{"compound": "(010) ordered Sn₀.₂₅Si₀.₇₅ surface", "space_group": "No. 42", "system": "14.5 Å film with H-terminated surfaces", "method": "GGA-PBEsol", "electron affinity χ [eV]": 3.92}
{"compound": "HfSSe", "space_group": "No. 156", "method": "LDA", "orientationally averaged effective hole mass (harmonic average) [m₀]": 0.262}
{"compound": "CuKH₃", "space_group": "No. 140", "system": "neutral Cu vacancy defect, 30-atom supercell, referenced to the pure elements", "method": "r²SCAN", "formation enthalpy [eV]": 0.64}
{"compound": "vacancy-ordered double perovskite PtCs₂I₆", "system": "neutral Pt vacancy defect, calculated in a cell of 36 atoms", "method": "GGA-PBEsol", "mean outward NN displacement Δr around the defect [angstrom]": 0.418, "maximum change in position of a host atom [angstrom]": 0.418}
{"compound": "RuAsP", "space_group": "No. 31", "method": "GGA-PBEsol", "minimum optical phonon frequency ω_min at the Γ point (imaginary modes negative) [cm-1]": 136.1}
{"compound": "ordered Sn₀.₁₂₅Si₀.₈₇₅C", "space_group": "No. 156", "system": "In replacing Si (site 5 of 7), In doping level: 14.3%", "method": "GGA-PBE", "computed energy gap between occupied and unoccupied states [eV]": 0.000}
{"compound": "ordered Mo₀.₈₇₅W₀.₁₂₅", "space_group": "No. 229", "system": "Au replacing W, sublattice concentration 1/4", "method": "GGA-PBEsol", "remark": "doubtful: the average over energy may be far from the value at the Fermi level itself, and can even change the other way", "average DOS within approximately ±0.4 eV of the Fermi level [states/eV per atom]": 0.676}
{"compound": "TiPtSi2", "space_group": "Pmn21", "system": "(010) surface, 11.3 Å film", "method": "GGA-PBEsol", "average DOS within approximately ±0.2 eV of the Fermi level [states/eV per atom]": 0.761}
{"compound": "Ti2CN", "space_group": "Pmmn", "system": "(100) surface, 7.5 Å film", "method": "optB88-vdW", "average DOS within approximately ±0.2 eV of the Fermi level [states/eV per atom]": 0.349}
{"compound": "ordered SnS₁.₅Se₀.₅", "space_group": "No. 1", "method": "GGA-PBEsol", "average volume per atom [Å3/atom]": 28.4}
{"compound": "(100) rutile-type SiO₂ surface", "system": "6.3 Å thick layer", "expt.": "SiO2 (amorphous): electron affinity = 0.9 eV (298 K)", "method": "LDA", "electron affinity χ [eV]": 4.27}
{"compound": "Pt₃Gd", "system": "(111) surface slab, slab thickness of about 9 Å", "method": "rVV10+U", "total magnetic moment per atom [μ_B/atom]": 1.78}
{"compound": "Y₂Si₃N₄O₃", "space_group": "No. 113", "method": "r²SCAN", "computed band gap [eV]": 3.30}
{"compound": "WVN₂", "space_group": "No. 44", "system": "Nb replacing vanadium, sublattice concentration 1/8", "method": "r²SCAN+rVV10", "average DOS within approximately ±0.4 eV of the Fermi level [states/eV per atom]": 0.481}
{"compound": "NbS₂", "space_group": "No. 194", "system": "neutral interstitial H, calculated in a cell of 24 atoms", "method": "rev-vdW-DF2", "remark": "doubtful", "average DOS within approximately ±0.4 eV of the Fermi level [states/eV per atom]": 0.565}
{"compound": "NiAs-type MgTe", "space_group": "P63/mmc", "system": "(10-10) surface, 14.7 Å film", "method": "GGA-PBE", "electron affinity χ [eV]": 4.40}
{"compound": "ordered Sn₀.₅Si₀.₅O₂", "space_group": "No. 4", "method": "GGA-PBEsol", "length of lattice vector a [angstrom]": 5.258, "cell length b [angstrom]": 8.876, "cell length c [angstrom]": 5.300}
{"compound": "ZnGaPS", "space_group": "R3m", "method": "r²SCAN", "length of lattice vector a [angstrom]": 3.832, "cell length c [angstrom]": 18.82}
{"compound": "(010) Hf₂CN surface", "space_group": "No. 12", "system": "8.1 Å thick layer", "method": "PET-OMat-S (machine-learned potential)", "surface energy [J/m2]": 2.93}
{"compound": "FeAs₂", "space_group": "No. 58", "system": "Pb replacing As, sublattice concentration 1/16", "method": "GGA-PBEsol", "length of lattice vector a [angstrom]": 5.322, "cell length b [angstrom]": 5.969, "cell length c [angstrom]": 2.876, "mean dopant-site bond length (CN = 4) [angstrom]": 2.588, "change in cell volume per atom [%]": 2.975}
{"compound": "Lu2Si4TaNbO16", "space_group": "P-4m2", "method": "rSCAN", "computed largest spacing between adjacent energy levels near the Fermi level [eV]": 3.076, "computed energy gap between occupied and unoccupied states [eV]": 3.076}
{"compound": "Al4As3P", "space_group": "P-43m", "method": "LDA", "remark": "doubtful: it includes the strain energy of another functional's geometry", "formation energy [eV per atom]": -0.49}
{"compound": "AlB2N2P", "space_group": "Imm2", "system": "(100) surface, 3.8 Å film", "method": "r²SCAN", "remark": "doubtful", "electron work function [eV]": 5.43}
{"compound": "sulvanite-type TaCu₃S₄", "method": "LDA", "remark": "doubtful: it includes the strain energy of another functional's geometry", "formation energy [eV per atom]": -0.73}
{"compound": "(112̄0) ordered Ga₀.₅Al₀.₅N surface", "space_group": "No. 156", "system": "9.4 Å thick layer", "method": "HSE06@PBE", "electron affinity χ [eV]": 3.09}
{"compound": "(100) Sn₂AuCu₂Ag surface", "space_group": "No. 107", "system": "8.4 Å thick layer", "method": "GGA-PBE", "remark": "doubtful", "average DOS within approximately ±0.2 eV of the Fermi level [states/eV per atom]": 0.405}
{"compound": "ZrSiC2", "space_group": "R3m", "system": "neutral Zr-on-Si antisite, 28-atom cell, from the pure elements", "method": "SevenNet-l3i5 (machine-learned potential)", "formation enthalpy [eV]": -1.13}
{"compound": "InScSb₄Se₈Br₂", "system": "free-standing 2D crystal", "method": "PET-OMAD-S (machine-learned potential)", "enthalpy of mixing from the two-dimensional end members InSb₂Se₄Br and ScSb₂Se₄Br of the same structure type [meV/atom]": 5.909}
{"compound": "Lu₂Si₂O₇", "space_group": "No. 12", "expt.": "volume = 12.51 Å³/atom (293 K, diffraction)", "method": "MACE-MPA-0 (machine-learned potential)", "average volume per atom [Å3/atom]": 12.7}
{"compound": "(110) zinc-blende ZnS surface", "system": "11.6 Å thick layer", "expt.": "ionisation energy = 7.5 eV ((110) face, photoemission)", "method": "LDA", "ionization energy [eV]": 6.24}
{"compound": "ordered W₀.₅Mo₀.₅S₂", "space_group": "No. 187", "system": "neutral S vacancy defect (next to 3 Mo), referenced to the elemental phases, 24 atoms per supercell, biaxial ε∥ = -3% in (0001)", "method": "PBE+D3(BJ)", "formation enthalpy [eV]": 2.92}
{"compound": "Al₂GaInN₄", "space_group": "No. 8", "system": "neutral antisite Ga on the In sublattice (site 1 of 2), 32-atom supercell, referenced to the pure elements", "method": "GGA-PBE", "remark": "doubtful: it includes the strain energy of another functional's geometry", "formation enthalpy [eV]": -1.61}